Calculated properties

formula; space group; case; method; result; lab value
BiNiO3; R3; -; r2SCAN+U; formation energy per atom -1.18 eV atom⁻¹; -
VBi2O5; I4mm; -; r2SCAN+U; "calculated density 8.06 g/cm3; energy relative to competing phases 60 meV per atom"; -
Sn2CsCl5; I4/mcm; -; r2SCAN+rVV10; "calculated density 3.79 g/cm3; energy relative to competing phases -12 meV per atom; cohesive energy Ec 3.33 eV atom⁻¹"; -
LiBeN; P21/c; gap: HSE06, wavelength: 589, thickness: 500; r2SCAN+rVV10 with independent particles and HSE06's gap, at long wavelengths; "zero-frequency IPA refractive index n(0) 1.99; IPA birefringence Δn(0) in the static limit 0.082"; -
double perovskite InBiCs2Cl6; -; -; r²SCAN; "calculated density 3.67 g/cm3; energy relative to competing phases 85 meV per atom; cohesive energy Ec 3.01 eV atom⁻¹"; -
Cs2RbSbBr6; Fm-3m; -; HSEsol; "calculated minimum vertical gap between the valence and conduction bands 3.51 eV; calculated Eg^SOC 3.38 eV; calculated density 3.75 g/cm3; energy relative to competing phases 52 meV per atom"; -
cubic CsCdCl3; Pm-3m; -; GGA-PBE; formation energy per atom -1.52 eV atom⁻¹; CsCdCl3 (6-layer polytype, P63/mmc): formation enthalpy = -873 kJ/mol (powder, 298.1 K, solution calorimetry)
Re2B2P; P6_3/mmc; -; GGA-PBE; bulk modulus K 294 GPa; -